mBEEF run on Ta2NiAl3 (P6_3/mmc, No. 194) finished: average volume per atom = 14 Å³/atom
r²SCAN run on Y3GeS2 (P-3m1, No. 164) finished: average volume per atom = 23 Å³/atom
r2SCAN+D3(BJ)-ATM run on wurtzite CdS (P6_3mc, No. 186) finished: average volume per atom = 25 Å³/atom; vs observed: volume = 25.12 Å³/atom (diffraction)
PET-OMat-S (machine-learned potential) run on Zr4AlSn (I422, No. 97) finished: average volume per atom = 22 Å³/atom